First-principles data

ordered Ge0.9Si0.1 [R3m] was studied in PET-OMAD-S (machine-learned potential) (remark: without LO-TO splitting), where its top optical phonon equals 379 cm-1.

Experiment gives unstrained HfO2 (P21/c) a volume of 11.53 Å³/atom (diffraction). tetragonal hafnia (+1.5% [001] uniaxial strain) was studied in GGA-PBEsol, where its volume equals 10.9 Å³/atom.